Calculated properties

According to GGA-PBEsol, La2AgCuSb4 (P-4m2) has an E_f of -0.71 eV atom⁻¹.
According to r²SCAN, NbMo2 (P-3m1) has an E_f of 0.31 eV atom⁻¹.
According to r²SCAN, PdSn4 (Ccce) (remark: doubtful: it includes the strain energy of another functional's geometry) has an E_f of -0.16 eV atom⁻¹. When PdSn4 (Ccce) is measured, the formation enthalpy is -135 kJ/mol.
At the MACE-MPA-0+D3(BJ) (machine-learned potential) level, Cu2CdSnO4 (C2/m) shows an E_f of -1.17 eV atom⁻¹.
According to MACE-MPA-0 (machine-learned potential), Cd3SiTe (Pmmm) (remark: doubtful: it relaxed to a cell whose proportions differ from the given one's by over 8%) has an E_f of 0.13 eV atom⁻¹.
At the GGA-PBE level, MnPtAs (F-43m) (spins ferromagnetic) (remark: doubtful: it includes the strain energy of another functional's geometry) shows an E_f of -0.27 eV atom⁻¹.
At the GGA-PBEsol level, monoclinic Ag2CO3 shows an E_f of -0.77 eV atom⁻¹. When it is measured, the formation enthalpy is -505.8 kJ/mol (298 K).
At the PET-OMat-S+D3(BJ) (machine-learned potential) level, Al8Te2Se3S3 (P3m1) shows an E_f of -0.61 eV atom⁻¹.
At the GGA-PBEsol level, ScAgSn (P-62m) shows an E_f of -0.53 eV atom⁻¹.
According to r²SCAN, Pb2ZrTiO6 (P4mm) (remark: doubtful: it includes the strain energy of another functional's geometry) has an E_f of -2.62 eV atom⁻¹.
According to GGA-PBEsol, HfZr3S8 (P1) has an E_f of -1.56 eV atom⁻¹.
According to PET-OMat-S (machine-learned potential), WVCN (I-4m2) has an E_f of -0.32 eV atom⁻¹.
According to r²SCAN, SiGa (P63mc) has an E_f of 0.31 eV atom⁻¹.
According to PET-OMAD-S (machine-learned potential), K2SeBr6 (Fm-3m) has an E_f of -1.04 eV atom⁻¹.
At the PBE+U level, Cs2RbMn2F9 (P6_3/mmc) shows an E_f of -2.89 eV atom⁻¹.
At the GGA-PBEsol level, ordered Si1.5Ge0.5C (Cm) shows an E_f of 0.19 eV atom⁻¹.
At the GGA-PBE level, ordered Sn0.75Ge0.25O2 (Cm) (remark: doubtful: it includes the strain energy of another functional's geometry) shows an E_f of -1.33 eV atom⁻¹.
At the PW91 level, ReSSe (R3m) (remark: doubtful: it includes the strain energy of another functional's geometry) shows an E_f of -0.18 eV atom⁻¹.
At the MACE-MPA-0 (machine-learned potential) level, Ta5WC6 (Cmmm) shows an E_f of -0.51 eV atom⁻¹.
According to SCAN, CoSi2 (P-3m1) (remark: doubtful: it includes the strain energy of another functional's geometry) has an E_f of -0.06 eV atom⁻¹. In the lab, CoSi2 (Fm-3m) shows a formation enthalpy of -102.9 kJ/mol, or -0.3555 eV/atom.
At the PBE+D3(BJ) level, ZrSnS3Se (P3m1) shows an E_f of -0.81 eV atom⁻¹.
At the AM05 level, Ti2CoCu (P4mm) shows an E_f of -0.13 eV atom⁻¹.
At the GGA-PBE level, La2LuAlO6 (Pm) (remark: doubtful: it includes the strain energy of another functional's geometry) shows an E_f of -3.34 eV atom⁻¹.
At the BLYP level, Nb2VRe (P2/m) (remark: doubtful: it includes the strain energy of another functional's geometry) shows an E_f of -0.10 eV atom⁻¹.
At the PET-MAD-S 1.6 (machine-learned potential) level, CsGaBrF2 (Imm2) shows an E_f of -2.28 eV atom⁻¹.
At the GGA-PBEsol level, K2TiMoO6 (Amm2) shows an E_f of -2.36 eV atom⁻¹.
According to RPBE, Lu2ScZn9 (P-3m1) has an E_f of -0.21 eV atom⁻¹.
According to GGA-PBEsol, Lu4PN3 (Pm-3m) has an E_f of -1.55 eV atom⁻¹.
At the r²SCAN level, GeSi9 (R3m) (remark: doubtful: it includes the strain energy of another functional's geometry) shows an E_f of 0.01 eV atom⁻¹.
According to LDA, Pb5S2Se3 (C2/m) (remark: doubtful: it includes the strain energy of another functional's geometry) has an E_f of -0.54 eV atom⁻¹.
According to MACE-MPA-0 (machine-learned potential), SrSi2 (R-3m) has an E_f of -0.35 eV atom⁻¹. Experimentally, SrSi2 (I41/amd) has a formation enthalpy of -120.9 kJ/mol (298 K, Knudsen effusion mass spectrometry and weight loss).
According to GGA-PBE, MgZnAl4S8 (F-43m) has an E_f of -1.11 eV atom⁻¹.